At the r2SCAN level, HfSn2SiO8 (C2/m) shows a volumetric mass density of 7.193 g/cc, a mean NN distance of 1.901 Å, a cell parameter a of 9.116 Å, a unit-cell edge length b of 6.188 Å, a c lattice constant of 4.681 Å and a conventional unit-cell parameter β of 90.57 degrees. At the r2SCAN level, intermetallic CaAgIn2 (R3m) shows a volumetric mass density of 5.940 g/cc, a mean NN distance of 2.911 Å, a cell parameter a of 4.721 Å, a c lattice constant of 16.41 Å and an average Ca-site bond length (11 nearest neighbors) of 3.398 Å. At the HSE06 level, Li3VS3Se (R3m) shows a volumetric mass density of 1.896 g/cc, a mean NN distance of 2.267 Å, a cell parameter a of 8.604 Å, a c lattice constant of 10.12 Å and a mean interatomic distance between lithium and its 6 nearest neighbouring atoms of 2.661 Å. According to HSE06, rubidium platinum carbide (Rb2PtC2) (P-3m1) has a volumetric mass density of 4.850 g/cc, a mean NN distance of 2.174 Å, a cell parameter a of 5.435 Å, a c lattice constant of 5.220 Å and an average Rb-site bond length (9 nearest neighbors) of 3.418 Å. When it is measured, a = 5.369, c = 5.224 Å (diffraction).